First-principles data

- double perovskite LuBa2SbO6: PBEsol ΔSCF, scaled to measurement estimated lowest 4f→5d absorption energy of Ce³⁺ 3.26 eV
- SnZnAg2Se3S [Cm, no. 8]: r2SCAN+rVV10 incompressibility 58 GPa
- Cu2B2SeS3 [C2]: TASK calculated offset of the lowest direct gap above the band gap from the TASK meta-GGA 0.00 eV
- FeSm2CaS5(102) surface [I4/mcm, no. 140]: r2SCAN (remark: 4f levels left out) VBM depth below vacuum 4.6 eV
- SnZnTi6(211) surface [Pm-3, no. 200]: r2SCAN E_surf 1.8 J/m²
- LaTl2Cl5 [Pnma, no. 62]: a calculation of Ce³⁺'s light (r2SCAN+U ΔSCF and a learned potential's force constants) bandwidth of each component of the Ce³⁺ emission doublet at room temperature 153 meV
- Sn8Cd3Be4RuP16 [I-4, no. 82]: HSE06 calculated E_gap 0.0 eV
- Si3Te2S [P-3m1, no. 164]: r2SCAN+rVV10 V/N 22 A^3/atom
- ZnCsF4 [C2/c, no. 15]: r2SCAN V/N 16 A^3/atom
- GaInZn2O5(11-20) surface [P63/mmc, no. 194]: r2SCAN E_surf 1.2 J/m²
- Hf3Sr2O8 [C2/m, no. 12]: an optimally tuned hybrid with spin-orbit coupling calculated E_gap 7.0 eV
- wurtz-stannite Ag2HgGeS4 [Pmn21]: r2SCAN V/N 23 A^3/atom
- caesium chlorochromate (CsCrO3Cl) [P21/c, no. 14]: r2SCAN calculated smallest direct gap 3.18 eV
- Nb4Li2O11 [C2/c, no. 15]: r2SCAN self-trapped hole level depth 1.86 eV, hole self-trapping energy 0.62 eV, depth of the small hole polaron state localised on oxygen 1.86 eV
- MgBaO2 [Cmcm, no. 63]: r2SCAN shear modulus G 45 GPa, modulus of elasticity 117 GPa
- Ba5P2O2 [Ima2]: a fit to the RPA's screening (on r2SCAN's bands) inverse screening length 1.16 Å⁻¹
- orthorhombic divanadium pentoxide [Pmmn, no. 59]: r2SCAN+rVV10 mass per unit volume 3.50 g/cc, energy relative to competing phases 13 meV per atom, energy of cohesion 5.94 eV per atom [observed: density = 3.357 g/cm³, cohesive energy = 3802 kJ/mol (orthorhombic, atomization energy at 0 K)]
- CoZr2Si2(001) surface [C2/m, no. 12]: r2SCAN+rVV10 E_surf 2.3 J/m²
- AgSbSe [Pnma, no. 62], F interstitial (F_i): a hydrogen-like model (on r2SCAN+rVV10's band mass) (remark: a hydrogen-like estimate) E_A − E_V 0.02 eV, depth ΔE of the deepest defect level from the closer of E_c and E_v 0.02 eV
- MgCu2-type W2Zr(211) surface: r2SCAN E_surf 3.3 J/m²
- NiAsS [P213]: r2SCAN calculated E_gap 0.0 eV
- SnLiTe2 [C2/c, no. 15], face: (0 0 1): r2SCAN+rVV10 E_surf of the energetically most favourable (001) termination 0.36 J/m², (001) work function for the energetically most favorable termination 4.92 eV
- PbGa4O7 [Pmn21]: r2SCAN mass per unit volume 5.71 g/cc, energy relative to competing phases 45 meV per atom, energy of cohesion 4.74 eV per atom
- Ru7Ta [P-6m2, no. 187]: r2SCAN net magnetic moment μ 0.0 μB per atom
- silver orthovanadate (Ag3VO4) [C2/c, no. 15]: r2SCAN+rVV10 shear modulus G 15 GPa, modulus of elasticity 41 GPa
- Ni5B2(100) surface [C2/c, no. 15], spin polarisation off: RPBE work function φ 4.0 eV
- GdAgNa2Br6 [C2, no. 5]: r2SCAN+rVV10 incompressibility 16 GPa
- Mn3Ag4O8(11-20) surface [R32, no. 155]: r2SCAN+U (remark: may be polar) E_surf 1.1 J/m²
- cobalt(II) chromite spinel: r2SCAN+U largest local moment 2.48 Bohr magnetons, saturation magnetic polarisation J_s 0.48 T, magnetic energy difference ΔE = E_other − E_FM (lowest-energy other order) -50 meV per magnetic atom [observed: saturation moment per atom = 0.0257 μB (spinel, 0 K)]
- Sn2IrCa2 [C2/m, no. 12]: r2SCAN V/N 25 A^3/atom
- argyrodite-type TiAg8S6: DD-RSH-CAM with r2SCAN's spin-orbit coupling calculated E_gap 1.6 eV
- Al3Ga2O8 [C2/m, no. 12], neutral O vacancy (V_O), O-rich: r2SCAN E_f -0.5 eV